Calculated properties

Heusler Ni2NbGa | r2SCAN0 | unit-cell parameter a 5.897 angstrom; vs observed: a = 5.958 Å (Cu2MnAl type)
trigonal LiNbO3 | optB88-vdW | unit-cell parameter a 5.157 angstrom | lattice parameter c 13.938 angstrom; vs observed: a = 5.15, c = 13.863 Å (ferroelectric, single crystal, hexagonal axes)
η-AuSn4 in Ccce | r²SCAN | unit-cell parameter a 6.548 angstrom | lattice parameter b 11.929 angstrom | lattice parameter c 6.543 angstrom; vs observed: a = 6.547, b = 11.757, c = 6.496 Å (X-ray diffraction, on the paper's own axes)
monoclinic B4C in Cm | revPBE+D3 | unit-cell parameter a 8.700 angstrom | lattice parameter b 5.561 angstrom | lattice parameter c 5.010 angstrom | interaxial angle β 118.68 degrees
monoclinic WO2 in P2_1/c | r²SCAN | unit-cell parameter a 5.567 angstrom | lattice parameter b 4.913 angstrom | lattice parameter c 5.677 angstrom | interaxial angle β 120.75 degrees; vs observed: a = 4.86, c = 2.77 Å (distorted rutile, rutile-type subcell of distorted form, on the paper's own axes)
monoclinic Sb2O5 in C2/c | MS2 | unit-cell parameter a 12.725 angstrom | lattice parameter b 4.833 angstrom | lattice parameter c 5.475 angstrom | interaxial angle β 103.65 degrees; vs observed: a = 12.65, b = 4.78, c = 5.42 Å (powder, X-ray diffraction, on the paper's own axes)
B2 ZrCo in Pm-3m | r²SCAN | unit-cell parameter a 3.210 angstrom; vs observed: a = 3.194 Å (diffraction)
TiBe12 in I4/mmm | B3LYP | unit-cell parameter a 7.313 angstrom | lattice parameter c 4.125 angstrom; vs observed: a = 7.35 Å (Mn12Th type)
orthorhombic CsDyCdSe3 in Cmcm | r2SCANh | unit-cell parameter a 4.267 angstrom | lattice parameter b 16.121 angstrom | lattice parameter c 11.136 angstrom; vs observed: a = 4.242, b = 15.827, c = 11.083 Å (153 K, diffraction, on the paper's own axes)
monoclinic Hg2SO4 in P2/c | GGA-PBE | unit-cell parameter a 6.297 angstrom | lattice parameter b 4.714 angstrom | lattice parameter c 8.740 angstrom | interaxial angle β 92.33 degrees; vs observed: a = 6.277, b = 4.429, c = 8.36 Å (single crystal, 295 K, single-crystal X-ray diffraction, on the paper's own axes)
CsTmCdTe3 in Cmcm | BEEF-vdW | unit-cell parameter a 4.543 angstrom | lattice parameter b 17.439 angstrom | lattice parameter c 11.904 angstrom; vs observed: a = 4.457, b = 16.824, c = 11.696 Å (293 K, diffraction, on the paper's own axes)
triclinic Fe2B2O5 in P-1 | PBE+U | unit-cell parameter a 3.333 angstrom | lattice parameter b 6.182 angstrom | lattice parameter c 9.511 angstrom | angle between the b and c axes 104.19 degrees | interaxial angle β 91.51 degrees | lattice angle γ 91.61 degrees; vs observed: a = 3.239, b = 6.168, c = 9.387 Å (single crystal, single-crystal X-ray diffraction, on the paper's own axes)
cristobalite-type BPO4 in I-4 | B3LYP | unit-cell parameter a 4.442 angstrom | lattice parameter c 6.687 angstrom; vs observed: a = 4.345, c = 6.641 Å (powder, 295 K, X-ray diffraction)
post-perovskite CaIrO3 | vdW-DF-cx | unit-cell parameter a 3.176 angstrom | lattice parameter b 9.690 angstrom | lattice parameter c 7.273 angstrom; vs observed: a = 3.147, b = 9.869, c = 7.302 Å (298 K, diffraction, on the paper's own axes)
orthorhombic Ba2SmInSe5 in Cmc2_1 | rev-vdW-DF2 | unit-cell parameter a 4.308 angstrom | lattice parameter b 18.895 angstrom | lattice parameter c 13.283 angstrom; vs observed: a = 4.287, b = 18.805, c = 13.25 Å (153 K, diffraction, on the paper's own axes)
L12 ScPt3 in Pm-3m | revPBE | unit-cell parameter a 4.025 angstrom; vs observed: a = 3.958 Å (ordered Cu3Au type)